Calculated properties

| compound | symmetry | case | observed | method | remark | volume [Å³ per atom] |
|---|---|---|---|---|---|---|
| trigonal Mg2Pb2SSe3 | P3m1 | - | - | SCAN | - | 31.0 |
| trigonal SnZrSSe3 | P3m1 | - | - | r2SCAN+D3(BJ) | - | 25.0 |
| orthorhombic ZrMoN2 | Amm2 | - | - | DFT-r2SCAN | - | 11.1 |
| rhombohedral LaRuAs2 | R-3m | - | - | TM | - | 19.7 |
| Bi2Te5 | C2/m | - | - | rVV10 | - | 36.7 |
| YIn4N5 | I-4m2 | - | - | r2SCAN+D3(BJ)-ATM | - | 16.0 |
| NiTi | P21/m | - | volume 13.69 Å³/atom (diffraction) | DFT-HSE06 | - | 13.4 |
| ZnCdHg2SeTe3 | Pmm2 | - | - | MACE-MPA-0 (machine-learned potential) | - | 33.4 |
| hexagonal Ag2Al | P-62m | - | - | DFT-HSE06 | - | 16.7 |
| rhombohedral InB3As4 | R3m | pressure: 10 GPa | - | PET-MAD-S 1.6 (machine-learned potential) | - | 15.2 |
| cubic Ti6IrSb | Pm-3 | - | - | DFT-r2SCAN | - | 16.5 |
| monoclinic BiSbTe3 | P2/m | pressure: 0.5 GPa | - | SCAN+rVV10 | - | 32.8 |
| rhombohedral Y2ZnTiO6 | R-3 | - | - | SevenNet-0 (machine-learned potential) | - | 12.1 |
| cubic V3Al | Pm-3n | - | - | HSE12s | doubtful | 13.6 |
| HgZnTe2 | P-4m2 | +3% biaxial strain in the (001) plane | - | DFT-r2SCAN | - | 32.5 |
| orthorhombic AlB2PAs2 | Imm2 | pressure: 15 GPa | - | DFT-PBEsol | - | 14.1 |